Simulation summary

AlAs₆Ga₄In₃Sb₂ (space group Pm, #6), same cell size and shape as AlIn₃Ga₄P₆Sb₂; r2SCAN meta-GGA; calculated E_g: 0.21 eV
IrLi₅O₄ (space group C2/m, #12); TM; calculated E_g: 0.00 eV
Ag₂AuSb₄ (space group C2/m, #12), (001) in-plane biaxial strain of +1%; HSE06 hybrid DFT; calculated E_g: 0.00 eV
I₃Ru (space group P3̄1m, #162); HSE06 hybrid DFT (remark: doubtful); calculated E_g: 0.50 eV
HfMn₂O₈W (space group Cmmm, #65); HSE06 hybrid DFT; calculated E_g: 2.07 eV
CdI2-type HfSe₂, uniaxially strained by +4.5% along [11̄00], zero transverse strain; r2SCAN+rVV10; calculated E_g: 0.87 eV; vs measured: unstrained HfSe2 (CdI2 type, P-3m1): band gap = 1.13 eV (indirect, optical absorption)
C₄FeHgN₄S₄ (space group I4̄, #82); LAK; calculated E_g: 0.00 eV
LiRuSiTa (space group F4̄3m, #216); r2SCAN meta-GGA; calculated E_g: 0.74 eV
F₆TiZn (space group Fm3̄m, #225), pressurized to 12 GPa; LC-ωPBE; calculated E_g: 12.09 eV
ilmenite-type CaO₃Sn, under +1.5% shear between [11̄00] and [112̄0]; M08-SO; calculated E_g: 7.42 eV; vs measured: unstrained CaO3Sn (R-3): band gap = 4.4 eV (powder, optical absorption)
YbAsO4 (space group I41/amd), +1.5% uniaxial strain along [001]; HSE06 hybrid DFT (remark: 4f levels left out); calculated E_g: 5.89 eV
GaHg₂NaS₄ (space group I4̄2m, #121), (001) in-plane biaxial strain of +1.5%; GGA-PBEsol; calculated E_g: 0.66 eV